Calculations on trigonal ScYAlN3 (space group P3m1) with DFT-PBEsol yield a shear modulus (Hill average) of 122.7 GPa, a Young's modulus (Hill average) of 306.4 GPa, an elastic constant C11 of 371.9 GPa, an elastic constant C12 of 131.2 GPa and an elastic constant C13 of 97.88 GPa.

With DFT (LDA), we obtain for a sheet of MoTe2 (-0.5% biaxial strain in its plane) a mean electron effective mass of 0.57 electron masses.

Calculations on scheelite zirconium germanate (ε_biax = +2.4% in the (110) plane) with PET-MAD-S 1.6 (machine-learned potential) yield a volume of 11 Å³ per atom. In the lab, unstrained ZrGeO4 (I41/a) shows a volume of 10.41 Å³/atom (diffraction).

With SevenNet-0+D3(BJ) (machine-learned potential), we obtain for rhombohedral tin dioxide (SnO2) (space group R32) a volume of 26 Å³ per atom. As measured, SnO2 (P42/mnm) has a volume of 11.97 Å³/atom (diffraction).

With DFT-PBEsol, we obtain for orthorhombic Nd2CoO4 (space group Fmmm) (remark: not the ground state) a density of states within about 0.4 eV of the Fermi level of 1.762 states/eV per atom and a largest spin moment on one atom of 2.931 μB.

Calculations on tetragonal VNi2 (space group I4/mmm) with DFT-PBE yield a lowest optical phonon at the zone centre (negative if imaginary) of 206.3 cm⁻¹.

Calculations on orthorhombic VRuO4 (space group Cmmm) (+2.4% axial strain in the [001] direction) with DFT-PBE yield a lattice constant a of 6.537 Å, a lattice constant b of 6.615 Å, a lattice constant c of 2.866 Å, a density of 5.788 g/cm³, a mean distance to the nearest neighbour of 1.925 Å and a shortest distance from V to its first shell of neighbours of 1.906 Å.

Calculations on a two-dimensional (2D) nanosheet of Hf2ZrS6 (+1.5% in-plane biaxial strain) with DFT-PBEsol yield a mean distance to the nearest neighbour of 2.544 Å, a height between the outermost atoms of 2.851 Å, a shortest distance from Hf to its first shell of neighbours of 2.541 Å and a longest distance from Hf to its first shell of neighbours of 2.547 Å.